Q: What does r2SCAN+rVV10 give for zinc-blende gallium monoarsenide (No. 216)?
A: The volume per atom is 22.5 Å^3/atom.
Measurements on GaAs (F-43m) find a volume of 22.59 Å³/atom (diffraction).

Q: What does r2SCAN give for orthorhombic DyMnFe (No. 74)?
A: The volume per atom is 17.8 Å^3/atom.

Task: estimate the r2SCAN result for cubic ScIrSb (No. 216).
Answer: volume per atom 20.9 Å^3/atom

Task: estimate the r2SCAN result for rhombohedral GaSiP (No. 160).
Answer: volume per atom 20.2 Å^3/atom